Simulation summary

Task: estimate the PBE result for ordered AgCoAl₀.₅Ga₀.₅O₃ in Pmm2 (remark: not the ground state).
Answer: lattice constant a 3.354 Å, lattice constant b 3.845 Å, lattice constant c 10.88 Å, density 6.230 g/cm³, mean distance to the nearest neighbour 2.003 Å and shortest distance from Ga to its first shell of neighbours 1.901 Å

Task: estimate the LDA result for TaWMoP₃ in P3m1 (+3% uniaxial strain along [0001]).
Answer: lattice constant a 3.180 Å, lattice constant c 9.919 Å, density 10.58 g/cm³, mean distance to the nearest neighbour 2.459 Å, shortest distance from W to its first shell of neighbours 2.446 Å and longest distance from W to its first shell of neighbours 2.456 Å

Q: What does PBE give for WMo in Cmme (-2% biaxial strain in the (010) plane)?
A: The lattice constant a is 3.105 Å, the lattice constant b is 4.570 Å, the lattice constant c is 8.800 Å, the density is 14.88 g/cm³, the mean distance to the nearest neighbour is 2.686 Å and the shortest distance from Mo to its first shell of neighbours is 2.679 Å.

Task: estimate the r2SCAN result for Co₄PtGe in P6̄m2.
Answer: lattice constant a 4.113 Å, lattice constant c 5.089 Å, density 11.22 g/cm³ and mean distance to the nearest neighbour 2.425 Å

Task: estimate the PBE result for ordered Sn₀.₅Ge₁.₅SiN₄ in Pm.
Answer: lattice constant a 8.052 Å, lattice constant b 3.097 Å, lattice constant c 8.140 Å, density 4.741 g/cm³, mean distance to the nearest neighbour 1.802 Å and β of the conventional cell 119.4 °

Q: What does PBE+D3(BJ) give for Mo2SeTe3 in P3m1 (-1% uniaxial strain along [11-20])?
A: The lattice constant a is 3.437 Å, the lattice constant c is 13.48 Å, the density is 7.920 g/cm³, the mean distance to the nearest neighbour is 2.652 Å, the shortest distance from Te to its first shell of neighbours is 2.701 Å and the longest distance from Te to its first shell of neighbours is 2.720 Å.

Q: What does PBEsol give for Sr₂RuNbO₆ in P4/mmm?
A: The lattice constant a is 3.984 Å, the lattice constant c is 7.878 Å, the density is 6.178 g/cm³ and the mean distance to the nearest neighbour is 2.115 Å.

Task: estimate the PBE result for HfV3Mn12 in Pmm2.
Answer: lattice constant a 4.152 Å, lattice constant b 10.03 Å and lattice constant c 4.721 Å

Experimentally, YTaO4 (P2/c) has a = 5.108 Å (powder XRD, on the paper's own axes). Experimentally, YTaO4 (M' monoclinic, P2/c) has a density of 7.55 g/cm³ (lightly doped phosphor).
Task: estimate the PBEsol result for M'-type YTaO₄ (started as P2/c).
Answer: lattice constant a 5.100 Å, lattice constant b 5.412 Å, lattice constant c 5.281 Å, density 7.660 g/cm³, mean distance to the nearest neighbour 1.977 Å and β of the conventional cell 96.72 °

Task: estimate the PBE+U result for Rb₃CrGe₂O₇ in P6₃/mmc.
Answer: lattice constant a 5.817 Å and lattice constant c 14.20 Å

Q: What does PBEsol give for CdZn₂O₃ in I4̄m2 (-0.75% biaxial strain in the (001) plane)?
A: The lattice constant a is 3.291 Å, the lattice constant c is 14.54 Å, the density is 6.140 g/cm³, the mean distance to the nearest neighbour is 2.012 Å, the shortest distance from O to its first shell of neighbours is 1.977 Å and the longest distance from O to its first shell of neighbours is 2.186 Å.

Q: What does PBE give for Co₃PtNi₄Si₄ in Pm?
A: The lattice constant a is 5.052 Å, the lattice constant b is 3.731 Å, the lattice constant c is 7.262 Å, the density is 8.724 g/cm³, the mean distance to the nearest neighbour is 2.319 Å and the β of the conventional cell is 90.89 °.

Q: What does PBEsol give for ordered LiTa₀.₅Nb₀.₅O₃ in R3 (+1.5% biaxial strain in the (11-20) plane)?
A: The lattice constant a is 5.184 Å, the lattice constant c is 14.00 Å, the density is 5.939 g/cm³, the mean distance to the nearest neighbour is 1.931 Å, the shortest distance from Nb to its first shell of neighbours is 1.887 Å and the longest distance from Nb to its first shell of neighbours is 2.136 Å.

Task: estimate the PBE result for InAlBN₃ in P3m1.
Answer: lattice constant a 3.108 Å, lattice constant c 15.46 Å, density 4.996 g/cm³ and mean distance to the nearest neighbour 1.794 Å

Task: estimate the PBEsol result for BaZrPb₂Se₇ in Imma (at 3 GPa).
Answer: lattice constant a 8.409 Å, lattice constant b 9.356 Å, lattice constant c 15.79 Å, density 6.393 g/cm³, mean distance to the nearest neighbour 2.786 Å and shortest distance from Se to its first shell of neighbours 2.694 Å

Task: estimate the PBEsol result for Pd3PtGe2Si2 in Pm.
Answer: lattice constant a 5.675 Å, lattice constant b 3.541 Å, lattice constant c 6.097 Å, density 9.703 g/cm³, mean distance to the nearest neighbour 2.455 Å and β of the conventional cell 90.04 °